Calculated properties

HSE06 gives a neutral missing cesium atom in CsPbIrH₆ in P3m1 (72-atom simulation cell) a computed widest band gap in the vicinity of the Fermi level of 1.003 eV, a computed HOMO-LUMO gap of 0.666 eV, a total spin magnetic moment of the cell of 1 μB and a largest single-site spin moment (m_max) of 0.103 μB.
N12 gives a neutral missing gallium atom (site 1 of 3) in InGa₃Al₃N₇ in R3m (42-atom simulation cell) (remark: doubtful: the moment doesn't fit the electron count, so bands are partly filled on this k-mesh) a computed widest band gap in the vicinity of the Fermi level of 0.965 eV and a computed HOMO-LUMO gap of 0.000 eV.
HISS gives antimony incorporated on the arsenic sublattice in BaCuAs in I4₁md (site fraction 1/10) a computed widest band gap in the vicinity of the Fermi level of 0.981 eV and a computed HOMO-LUMO gap of 0.981 eV.
r²SCAN+D3(BJ)-ATM gives oxygen incorporated on the bromine sublattice in B1 silver bromide (site fraction 1/16) a computed widest band gap in the vicinity of the Fermi level of 0.865 eV and a computed HOMO-LUMO gap of 0.000 eV. Measurements on undoped AgBr (Fm-3m) find a band gap of 2.68 eV (indirect).
HSE06 gives PtTeCl₂ in P2₁/m a computed widest band gap in the vicinity of the Fermi level of 2.172 eV and a computed HOMO-LUMO gap of 2.172 eV.
r2SCAN gives Cu substituting for Te (site 4 of 5) in In7Te10 in R32 (1 in 20) a computed widest band gap in the vicinity of the Fermi level of 0.520 eV and a computed HOMO-LUMO gap of 0.000 eV.
PBEsol gives In substituting for Zn in ZnTiSiO5 in Cc (1 in 4) a computed widest band gap in the vicinity of the Fermi level of 2.731 eV and a computed HOMO-LUMO gap of 0.000 eV.
HSE06 predicts that MgZn₅O₆ in P4̄m2 has a computed widest band gap in the vicinity of the Fermi level of 2.702 eV and a computed HOMO-LUMO gap of 2.702 eV.
HSE06 gives a neutral missing beryllium atom (site 1 of 2) in Mg₂BeCdS₄ in R3m (64-atom simulation cell) a computed widest band gap in the vicinity of the Fermi level of 1.805 eV, a computed HOMO-LUMO gap of 1.026 eV, a total spin magnetic moment of the cell of 2 μB and a largest single-site spin moment (m_max) of 0.426 μB.
HSE06 gives a neutral missing potassium atom in KBa₂BiO in P4/mmm (40-atom simulation cell) a computed widest band gap in the vicinity of the Fermi level of 0.756 eV and a computed HOMO-LUMO gap of 0.000 eV.
rMS-RPBEl predicts that tin incorporated on the niobium sublattice in bismuth niobate in C2/c (site fraction 1/4) has a computed widest band gap in the vicinity of the Fermi level of 2.689 eV and a computed HOMO-LUMO gap of 0.000 eV. In experiments on undoped BiNbO4 (phase not stated), the band gap is 3.5 eV.
GW (G₀W₀@r²SCAN) gives a neutral missing bromine atom (site 3 of 3) in Sr₄BiBr₅ in C2/m (30-atom simulation cell) a computed widest band gap in the vicinity of the Fermi level of 1.383 eV and a computed HOMO-LUMO gap of 1.383 eV.
SCAN+rVV10 gives zinc incorporated on the niobium sublattice in wolframite-type indium niobate (site fraction 1/4) a computed widest band gap in the vicinity of the Fermi level of 2.703 eV and a computed HOMO-LUMO gap of 0.139 eV.
HSE06 gives Cd substituting for Si in wadsleyite (Mg2SiO4) in Imma (1 in 8) a computed widest band gap in the vicinity of the Fermi level of 3.473 eV, a computed HOMO-LUMO gap of 2.036 eV, a total spin magnetic moment of the cell of 2 μB and a largest single-site spin moment (m_max) of 0.489 μB. Experimentally, undoped Mg2SiO4 (forsterite, Pnma) has a band gap of 7.8 eV.
HSE06 gives Sr4BiTe2Br in I4/mmm a computed widest band gap in the vicinity of the Fermi level of 1.652 eV and a computed HOMO-LUMO gap of 1.652 eV.
HSE06 predicts that a neutral native barium interstitial in BaSrAl₄O₈ in P3̄1m (42-atom simulation cell) has a computed widest band gap in the vicinity of the Fermi level of 5.535 eV and a computed HOMO-LUMO gap of 0.653 eV.
HSE06 predicts that arsenic incorporated on the selenium sublattice (next to 1 Cu and 2 Ga) in CuInGa₄Se₈ in P4̄2m (site fraction 1/16) has a computed widest band gap in the vicinity of the Fermi level of 0.603 eV and a computed HOMO-LUMO gap of 0.000 eV.
evGW0@PBEsol predicts that sulfur incorporated on the oxygen sublattice (6-fold site) in Ca₆SnO₈ in Fm3̄m (site fraction 1/16) has a computed widest band gap in the vicinity of the Fermi level of 4.804 eV and a computed HOMO-LUMO gap of 4.804 eV.
r²SCANh predicts that ruthenium incorporated on the germanium sublattice in germanium disulfide in I4̄2d (site fraction 1/10) has a computed widest band gap in the vicinity of the Fermi level of 1.384 eV and a computed HOMO-LUMO gap of 1.384 eV. As measured, undoped GeS2 (amorphous) has an optical gap of 3.2 eV (298 K, approximate).
LDA gives CaMn2SnO6 in R3 a computed widest band gap in the vicinity of the Fermi level of 0.608 eV and a computed HOMO-LUMO gap of 0.608 eV.
HSE06 predicts that La₂YLuO₆ in P2₁/c has a computed widest band gap in the vicinity of the Fermi level of 6.315 eV and a computed HOMO-LUMO gap of 6.315 eV.
HLE17 gives rhombohedral perovskite BiAlO₃ a computed widest band gap in the vicinity of the Fermi level of 3.595 eV and a computed HOMO-LUMO gap of 3.595 eV.
DD-r²SCANH gives Bi substituting for Si in SnSiO4 in Cmmm (1 in 4) (remark: doubtful: the run may have ended in a false, metastable or unconverged electronic or spin state) a computed widest band gap in the vicinity of the Fermi level of 1.986 eV, a computed HOMO-LUMO gap of 0.000 eV, a total spin magnetic moment of the cell of 0.000 μB and a largest single-site spin moment (m_max) of 0.000 μB.
PBEsol gives V substituting for Ag in chalcopyrite AgAlSe2 in I-42d (25% V) a computed widest band gap in the vicinity of the Fermi level of 1.029 eV and a computed HOMO-LUMO gap of 0.000 eV. Measurements on undoped AgAlSe2 (I-42d) find a band gap of 2.55 eV.
PBEsol predicts that lead incorporated on the sodium sublattice (site 1 of 2) in Na₂InRhO₄ in P2/m (site fraction 1/8) has a computed widest band gap in the vicinity of the Fermi level of 0.850 eV and a computed HOMO-LUMO gap of 0.000 eV.
PBE0 predicts that a neutral missing nickel atom (site 3 of 3) in Ni₅O₈ in C2/m (26-atom simulation cell) (remark: not the ground state) has a computed widest band gap in the vicinity of the Fermi level of 1.780 eV, a computed HOMO-LUMO gap of 1.780 eV, a total spin magnetic moment of the cell of 4 μB and a largest single-site spin moment (m_max) of 1.679 μB.
HSE06 gives a neutral missing cadmium atom (site 4 of 6) in MgCd₆Se₆Te in R3m (42-atom simulation cell) (remark: doubtful: the run may have ended in a false, metastable or unconverged electronic or spin state) a computed widest band gap in the vicinity of the Fermi level of 1.211 eV and a computed HOMO-LUMO gap of 0.000 eV.
HSE06 predicts that a neutral native carbon interstitial in CsRbPtC₂ in P3m1 (30-atom simulation cell) (remark: doubtful) has a computed widest band gap in the vicinity of the Fermi level of 0.828 eV and a computed HOMO-LUMO gap of 0.828 eV.
PBEsol gives Ag₄Zn₂Sn₂S₂Te₅I in P1 (far configuration) a computed widest band gap in the vicinity of the Fermi level of 0.284 eV and a computed HOMO-LUMO gap of 0.000 eV.
r2SCAN predicts that a neutral missing thallium atom in ThTl₂F₆ in P6̄2m (27-atom simulation cell) has a computed widest band gap in the vicinity of the Fermi level of 4.597 eV and a computed HOMO-LUMO gap of 0.000 eV.
mTASK gives LiF₂H in P6₃/mmc a computed widest band gap in the vicinity of the Fermi level of 13.45 eV and a computed HOMO-LUMO gap of 13.45 eV.
r2SCAN gives Cd₈S₅SeTe₂ in Pmm2 a computed widest band gap in the vicinity of the Fermi level of 0.965 eV and a computed HOMO-LUMO gap of 0.965 eV.